DFT results

PrPdSi₃ in I4mm by r²SCAN -> energy width of the hyperbolic regime 0.00 eV, chroma in the L*a*b* color space 1, L* 80, a* 1, yellowness (b*) 0.00, plasma energy (minimum over polarisation directions) 3.07 eV
LaNi₂Sb₂ in I4/mmm by r²SCAN -> V/N 20.6 Å³ per atom
Rb2MgSiS4 in C2 by r²SCAN -> theoretical density 2.51 g/cm^3, decomposition energy (negative if stable) 21 meV per atom, cohesive energy per atom 3.84 eV per atom
Cs₃KLi₂Ga₂F₁₂ in P-4m2 by r²SCAN -> magnetic moment per atom 0.00 μB per atom
YSnSbO₆ in P321 by r²SCAN -> magnetic moment per atom 0.00 μB per atom
YPtSi in Pnma, no spin by r²SCAN -> V/N 18.6 Å³ per atom
MgSnS₃ in R-3 by r²SCAN+rVV10 -> highest zone-centre vibrational wavenumber excluding the longitudinal-optical (LO) shift 359 1/cm, Raman shift of the most intense peak 336 1/cm, dS/dΩ of the strongest Raman line with ω > 50 cm⁻¹ 4997.9 10⁻⁹ per cm and steradian, total Raman dS/dΩ (non-LO modes with ω > 50 cm⁻¹) 6642.8 10⁻⁹ per cm and steradian, contribution of the strongest Raman mode to the total peak area above 50 cm⁻¹ (without longitudinal optical modes) 75 %
Pt₂SbTe₂ in P6₃/mmc by r²SCAN+rVV10 -> magnetic moment per atom 0.00 μB per atom
La3Sn in Pm-3m by r²SCAN+rVV10 -> magnetic moment per atom 0.15 μB per atom
RbSbTe₂ in R-3m by r²SCAN -> E_f -0.61 eV per atom
Rb₂SnTe₅ in I4/mcm by r²SCAN+rVV10 -> theoretical density 5.27 g/cm^3, decomposition energy (negative if stable) -25 meV per atom, cohesive energy per atom 2.87 eV per atom [experiment: Rb2SnTe5 (tetragonal): density = 5.31 g/cm³ (X-ray density)]
RbBa₃Bi₄O₁₂ in Im-3m by r²SCAN -> V/N 16.3 Å³ per atom
TlBiSe₂ in R-3m by derived from perturbation theory for the dielectric response (r²SCAN) -> highest principal index of refraction 4.12, average Born effective charge of Bi 5.90 e
ordered PdIn₀.₈Ga₀.₂ in P4/mmm by r²SCAN -> total solar absorptance of a smooth, flat surface 30 %, negative of the ratio of the real to the imaginary part of the permittivity at 633 nm 0.63, optical reflectance for 633 nm light 53 %, T_vis (daylight, 10 nm thick film) 44 %, polarization-dependent reflectance difference (633 nm) 1 points, second-largest principal plasma energy ħω_p as a fraction of the largest 1
NaBaIrH₆ in F-43m by r²SCAN -> theoretical density 5.04 g/cm^3, decomposition energy (negative if stable) -28 meV per atom, cohesive energy per atom 3.32 eV per atom
In₂AlAsTe₃ in Pm by HSE -> E_f -0.45 eV per atom
RbNaSe in P4/nmm by r²SCAN with spin-orbit coupling -> r²SCAN spin-splitting energy ΔE at the VBM 0.000 meV, Rashba parameter at the VBM (r2SCAN) 0.00 eV Å, r2SCAN spin splitting at the conduction band minimum 0.000 meV, r2SCAN Rashba coefficient αR at the CBM 0.00 eV Å, valley splitting energy at the top of the valence band with the r2SCAN meta-GGA 0.000 meV
Cs₂LiScI₆ in P-3m1 by r²SCAN+rVV10 -> E_f -1.61 eV per atom
Mo₃BeC₄ in R-3m by r²SCAN -> E_f -0.04 eV per atom
YSn₂ in Cmmm by linear response in PBEsol -> dimensionless e-ph coupling constant 0.42
PbHfO₃ in R3m by r²SCAN, of the electrons alone, at long wavelengths -> index of refraction 2.305, Δn 0.037
CaCuSbAs in P4/nmm by GGA-PBEsol -> theoretical density 5.88 g/cm^3, density of states at the Fermi level 0.49 per eV per atom
B2 ErMg by r²SCAN (remark: 4f moments left out) -> magnetic moment per atom 0.00 μB per atom
CsBe₂Cl₅ in P31m by r²SCAN+rVV10 -> calculated smallest valence-to-conduction band separation at the same k-point 6.43 eV
MgWO₄ in C2/m by HSE -> calculated smallest valence-to-conduction band separation at the same k-point 4.54 eV [experiment: MgWO4 (wolframite, monoclinic, P2/c): band gap = 4.06 eV]
Tl2MgCl2F2 in I4/mmm by r²SCAN+rVV10 -> V/N 20.5 Å³ per atom
pyrite-type CuSe₂ by r²SCAN -> lowest principal value of ρe-ph at 300 K from the r2SCAN functional 54.62 μΩ cm, r2SCAN electrical resistivity anisotropy ratio (max/min) 1, Ziman resistivity ρe-ph at T = 77 K 10.78 μΩ cm, r2SCAN relative temperature coefficient of the electron-phonon resistivity, d(ln ρ)/dT, at 300 K 0.348 % per K, electron transport lifetime τtr at 300 K (Drude model, r2SCAN) 6.2 fs, r2SCAN plasma frequency 3.80 eV [experiment: CuSe2 (phase not stated): plasma energy = 5.4 eV (approximate, free-carrier part with interband transitions removed, reflectivity Drude-oscillator fit)]
LiZn3BO5 in P21 by r²SCAN -> magnetic moment per atom 0.00 μB per atom
CaZnAsF in P4/nmm, temperature: 300 by Boltzmann equation in PET-MAD, on a structure that the potential relaxed and DFT didn't -> MLIP-BTE ⟨κ_lat⟩ at 300 K 2.91 W m-1 K-1, BTE-calculated κ_latt in the direction of easiest heat flow at 300 K (ML interatomic potential) 3.46 W m-1 K-1, min. principal κL (300 K, BTE, MLIP) 1.81 W m-1 K-1, ratio of largest to smallest principal lattice thermal conductivity at 300 K from the phonon Boltzmann equation with a machine-learnt potential 1.91, mean phonon thermal conductivity κph at 300 K for isotopically pure material (Boltzmann transport, machine-learned force field) 2.92 W m-1 K-1, average fractional linewidth Γ/ω at T = 300 K from the phonon BTE with an ML potential 3.0 %
Ba₄Pt₅Si₃ in R3 by GGA-PBE -> transport spin polarisation Pt (negative for minority spin) 0.0 %
CaZn₂P₂ in P-3m1, gap: HSE06, wavelength: 589, thickness: 500 by r²SCAN -> calculated Kane energy EP of the lowest direct interband transition 0.00 eV
CsBrF4 in C2/m by HSE -> static dielectric constant ε0 8.1